First-principles data

| crystal | space group | case | experimental value | theory | remark | result |
|---|---|---|---|---|---|---|
| Al2PSb | R3m, rhombohedral | (11-20) surface plane, 6.2 Å film | - | DFT-PBEsol | - | mean distance to the closest neighbouring atom 2.426 Å; vertical distance between the film's topmost and bottommost nuclei 4.926 Å; shortest interatomic contact 2.321 Å |
| rhombohedral germanium telluride | - | (11-20) surface plane, 12.5 Å film | - | DFT-PBEsol | - | valence band maximum below the vacuum level 4.68 eV |
| Al5GaP2As4 | Cm, monoclinic | - | - | DFT-r2SCAN | doubtful: it includes the strain energy of another functional's geometry | enthalpy of formation -0.63 eV atom⁻¹ |
| TiSSe | - | sheet | - | GFN1-xTB (tight binding) | - | theoretical energy separation between the highest filled and lowest empty states 0.076 eV |
| scandium aluminate (ScAlO3) | R3c, rhombohedral | (11-20) surface plane, 7.7 Å film | - | DFT-PBE | - | mean distance to the closest neighbouring atom 1.887 Å; vertical distance between the film's topmost and bottommost nuclei 6.714 Å; shortest interatomic contact 1.811 Å |
| B2PN | Cm | - | - | HSE03 | - | theoretical energy band gap 2.65 eV |
| Al5InN6 | P31m, trigonal | - | - | MACE-MPA-0+D3(BJ) (machine-learned potential) | - | highest zone-center phonon frequency of the computed cell 780.7 cm^-1; E_mix (ref. AlN and InN, both P63mc) 14.56 meV per atom |
| Cs2SiCl3F3 | Fmm2, orthorhombic | - | - | DFT-PBEsol | - | enthalpy of formation -2.41 eV atom⁻¹ |
| AlGa3N2P2 | Pm, monoclinic | phosphorus-site sulfur (SP) (next to 4 Ga), 1 in 8 | - | DFT-PBEsol | - | lattice constant a 5.628 Å; b-axis lattice constant 3.449 Å; unit-cell edge length c 6.200 Å; average nearest-neighbor distance at the 4-coordinate dopant site 2.362 Å; ΔV/V (per-atom volumes) 0.109 % |
| GaAlO3 | R-3 | (0001) surface, 13.3 Å film | - | DFT-PBEsol | - | valence band maximum below the vacuum level 6.65 eV |
| Cu2TlSe2 | I4/mmm, tetragonal | selenium-site sulfur (SSe), 10% S | - | DFT-r2SCAN | - | lattice constant a 3.845 Å; unit-cell edge length c 14.26 Å; average nearest-neighbor distance at the 4-coordinate dopant site 2.322 Å; ΔV/V (per-atom volumes) -0.939 % |
| Zr2Ti2CrN5 | Immm, orthorhombic | (010) surface plane, 6.5 Å film | - | DFT-PBEsol | - | workfunction 3.09 eV |
| lanthanum tantalate (LaTaO4) | C2/c, monoclinic | (010) surface plane, 5.7 Å film | - | DFT-r2SCAN | - | valence band maximum below the vacuum level 7.06 eV |
| Mg3ZnTe2Se2 | Cmmm, orthorhombic | - | - | optB88-vdW | - | density of states within about 0.4 eV of the Fermi energy 0.157 states/eV per atom |
| Ga2TeSe | P3m1, trigonal | atomically thin sheet, 1 layer | - | revPBE+D3(BJ) | - | hole conductivity effective mass (directional harmonic mean) 0.198 m0 |
| SnSi2S5O | P1, triclinic | - | - | MACE-MPA-0 (machine-learned potential) | - | volume 23.2 Å^3/atom |
| thortveitite-type indium disilicate | - | neutral missing silicon atom (VSi), 33-atom cell | - | DFT-PBE | - | theoretical maximum gap around the Fermi energy 1.401 eV; theoretical energy separation between the highest filled and lowest empty states 0.205 eV |
| ε-Au3In | - | (100) surface plane, 7.1 Å film | - | DFT-PBEsol | - | surface energy 0.85 J/m2 |
| SnGePI | - | atomically thin sheet | - | DFT-PBEsol | - | lattice constant a 3.923 Å; b-axis lattice constant 4.485 Å; mean distance to the closest neighbouring atom 2.627 Å; geometric thickness (center to center of the outermost atoms) 9.322 Å; average distance from I to its 2 nearest neighbors 3.038 Å |
| GeSiO4 | I41md | neutral Si-on-Ge antisite, 48-atom cell, from the pure elements | - | DFT-r2SCAN | doubtful: it includes the strain energy of another functional's geometry | formation energy -3.13 eV |
| Fe2RhCo | Fm-3m | - | - | MACE-MPA-0 (machine-learned potential) | - | modulus of rigidity (Hill average) 85.77 GPa; polycrystalline Young's modulus (Hill) 227.2 GPa; C11 279.8 GPa; C12 183.8 GPa; C44 126.5 GPa; isotropic Poisson ratio (VRH) 0.325 |
| Al3Co | Pm-3m | - | Al3Co (phase not stated): formation enthalpy = -36.4 kcal/mol (298 K) | DFT (LDA) | - | enthalpy of formation -0.25 eV atom⁻¹ |
| In2GaPAs2 | Cm, monoclinic | (010) surface plane, 6.2 Å film | - | revTPSS | doubtful: it includes the strain energy of another functional's geometry | surface energy 0.57 J/m2 |
| bismuth niobate (BiNbO4) | Pnna, orthorhombic | - | a = 5.683, b = 11.717, c = 4.985 Å (diffraction, on the paper's own axes) | DFT-PBE | - | lattice constant a 5.806 Å; b-axis lattice constant 11.81 Å; unit-cell edge length c 5.075 Å |
| cobalt (Co) | - | (001)-oriented film, about 10 Å thick, with Cu for the outermost Co | - | DFT-PBEsol | - | theoretical energy band gap 0.00 eV |
| sodium yttrium sulfide (NaYS2) | R-3m, rhombohedral | - | volume = 22.49 Å³/atom (302 K, diffraction) | DFT-r2SCAN | - | volume 22.6 Å^3/atom |
| GaAl2P3 | Imm2 | - | - | DFT-PBE | - | lattice constant a 3.896 Å; b-axis lattice constant 11.69 Å; unit-cell edge length c 5.505 Å |
| Li2GeSeS2 | Cc, monoclinic | - | - | DFT-PBE | - | average distance from S to its 4 nearest neighbors 2.419 Å; average distance from Se to its 4 nearest neighbors 2.485 Å |
| SnSi4Ge5 | Cm, monoclinic | silicon-site gallium (GaSi) (site 4 of 4), 1 in 12 | - | DFT-PBEsol | - | substitution energy 0.00 eV |
| Mo3ReS8 | Pmm2 | - | - | PBE+D3(BJ) | - | enthalpy of formation -0.86 eV atom⁻¹ |
| tantalum diselenide (TaSe2) | - | neutral missing tantalum atom (VTa) in a sheet, 36-atom cell | - | DFT-PBE | - | workfunction 4.86 eV |
| LiRhAl2 | Fm-3m | (110) surface, 12.7 Å film | - | DFT-r2SCAN | doubtful: it includes the strain energy of another functional's geometry | surface energy 1.44 J/m2 |